First-principles data

Measurements on unstrained Os (hcp, P63/mmc) find a = 2.733, c = 4.319 Å (298 K). Measurements on unstrained Os (hexagonal, P63/mmc) find a density of 22.6 g/cm³. Calculations on hexagonal close-packed Os (+3% biaxial strain in the (11-20) plane) with GGA-PBE yield a lattice parameter a of 2.806 Å, a lattice parameter c of 4.478 Å, a crystal density of 21.18 g/cc, a mean NN distance of 2.712 Å, a shortest Os–neighbor distance in the first coordination shell of 2.712 Å and a maximum distance from Os to its first-shell neighbors of 2.806 Å.
With rVV10, we obtain for TaSn4S10 (space group No. 164) (-1.6% uniaxial strain along [1-100]) a lattice parameter a of 3.634 Å, a lattice parameter c of 29.49 Å, a crystal density of 4.760 g/cc, a mean NN distance of 2.576 Å, a shortest S–neighbor distance in the first coordination shell of 2.538 Å and a maximum distance from S to its first-shell neighbors of 2.607 Å.
Calculations on zinc-blende TiC (space group F-43m) with WC yield an electron effective mass of 0.51 m0.
With optB86b-vdW, we obtain for ordered Hg0.5Zn0.5Se (space group No. 160) (+2% biaxial strain in the (0001) plane) a strain energy E_s of 5.094 meV/atom and an avg. in-plane stress (+ = tension) of 1.596 GPa.
Calculations on LuNbO4 (space group No. 4) with r2SCAN meta-GGA yield an electron effective mass of 1.82 m0.
With r2SCAN meta-GGA, we obtain for Ge3Si (space group C2/m) a theoretical smallest valence-to-conduction band gap at the same k-point of 0.904 eV.
Calculations on Hf4AlN3 (space group No. 194) with GGA-PBEsol yield a lattice parameter a of 3.165 Å, a lattice parameter c of 24.59 Å, a crystal density of 12.19 g/cc, a mean NN distance of 2.313 Å, a shortest Hf–neighbor distance in the first coordination shell of 2.214 Å and a maximum distance from Hf to its first-shell neighbors of 2.266 Å.
Calculations on ordered CuBr0.75Cl0.25 (space group No. 221) with r2SCAN meta-GGA yield a V/N of 19 A^3/atom.
Calculations on rhombohedral BaTiO3 (+3% biaxial strain in the (0001) plane) with GGA-PBE yield an out-of-plane strain ε_⊥ for the (0001) orientation of -0.556 %.
Calculations on NaAlSi (space group No. 129) (+2.25% biaxial strain in the (001) plane) with GGA-PBEsol yield an out-of-plane strain ε_⊥ for the (001) orientation of -1.347 %.
With GGA-PBE, we obtain for ordered Sc0.75In0.25N (space group No. 12) (+2.25% biaxial strain in the (001) plane, other dimensions held) a static dielectric constant of 68.
Calculations on trigonal Te with PBE+D3 yield a wavenumber of the lowest-lying optical phonon at the Brillouin zone centre (negative if imaginary) of 82.30 cm⁻¹.
Calculations on NaLiNbO2 (space group No. 156) with GGA-PBE yield a V/N of 13 A^3/atom.
With HSE06@PBE, we obtain for Si2P2O (space group No. 36) a theoretical smallest valence-to-conduction band gap at the same k-point of 2.268 eV.
With GGA-PBEsol, we obtain for Bi2O2Se (space group No. 139) (+1.6% biaxial strain in the (001) plane) (remark: without LO-TO splitting) a maximum zone-center phonon frequency (no LO-TO splitting) of 413 cm⁻¹.
Calculations on a sheet of WMo3O12 (+1% biaxial strain in its plane) with GGA-PBE (remark: doubtful) yield an IP of 8.7 eV.
With PBE0@PBE, we obtain for MgZnHgTe3 (space group No. 44) (-1% biaxial strain in the (001) plane) a theoretical smallest valence-to-conduction band gap at the same k-point of 2.133 eV.
Calculations on NbSiC2 (space group P63mc) with PET-OMat-S (machine-learned potential) yield an E_f of 0.1 eV/atom.
In experiments on unstrained TiH2 (Fm-3m), the volume is 7.25 Å³/atom (diffraction). Calculations on fluorite-type TiH2 (-1.5% biaxial strain in the (110) plane) with GGA-PBEsol yield a V/N of 7 A^3/atom.
In the lab, ZnS (R3m) shows a volume of 19.85 Å³/atom (15-layer polytype, diffraction). Calculations on 15R-ZnS (space group No. 160) with PET-MAD-S 1.6 (machine-learned potential) yield a V/N of 20 A^3/atom.
Calculations on Ni2PtCuAl2 (space group No. 115) (at 5 GPa) with r2SCAN meta-GGA yield a DOS within ~0.2 eV of E_F of 0.573 states/eV per atom.
With GGA-PBEsol, we obtain for GaBAsSb (space group No. 156) an elastic stiffness coefficient c44 of -17.83 GPa.
With GFN1-xTB (tight binding), we obtain for WMoS2Se2 (space group No. 187) (remark: doubtful: it relaxed to a cell whose proportions differ from the given one's by over 8%) an elastic stiffness coefficient c13 of 10.72 GPa, an elastic stiffness coefficient c33 of 90.43 GPa and an elastic stiffness coefficient c44 of 11.96 GPa.
With AM05, we obtain for MgAl (space group No. 227) a DOS within ~0.4 eV of E_F of 0.465 states/eV per atom.
With GGA-PBEsol, we obtain for NbTaCSi (space group No. 160) (at 2.5 GPa) a DOS within ~0.2 eV of E_F of 0.663 states/eV per atom and an average electron speed at the Fermi level of 5.115 10⁵ m/s.
With GGA-PBE, we obtain for C15 NbCo2 (-2.25% biaxial strain in the (110) plane, other dimensions held) a DOS within ~0.2 eV of E_F of 1.529 states/eV per atom, a strain energy E_s of 24.27 meV/atom and an avg. in-plane stress (+ = tension) of -14.07 GPa.
With Tersoff (force field), we obtain for ordered Ge0.625Si0.375 (space group No. 8) (+4.5% uniaxial strain along [100]) a strain energy E_s of 20.52 meV/atom and a uniaxial normal stress (compression negative) of 6.676 GPa.
With GGA-PBEsol, we obtain for InGaAl2N4 (space group No. 8) (-2.4% uniaxial strain along [010]) a static dielectric constant of 10.
With PET-OMAD-S (machine-learned potential), we obtain for CuPt-ordered InP0.5As0.5 (-1.5% biaxial strain in the (10-10) plane) a strain energy E_s of 4.204 meV/atom and an avg. in-plane stress (+ = tension) of -1.665 GPa.
Calculations on WCu5 (space group No. 182) (at 12 GPa) with WC yield a DOS within ~0.4 eV of E_F of 0.614 states/eV per atom.
With GGA-PBEsol, we obtain for hexagonal Pd2Ge (space group No. 189) (+4.5% biaxial strain in the (10-10) plane) a DOS within ~0.2 eV of E_F of 0.244 states/eV per atom, a strain energy E_s of 26.71 meV/atom and an avg. in-plane stress (+ = tension) of 5.522 GPa.
With GGA-PBE, we obtain for MgPb (space group No. 51) (+3% biaxial strain in the (001) plane) (remark: doubtful) an average electron speed at the Fermi level of 10.60 10⁵ m/s and a strain energy E_s of 7.429 meV/atom.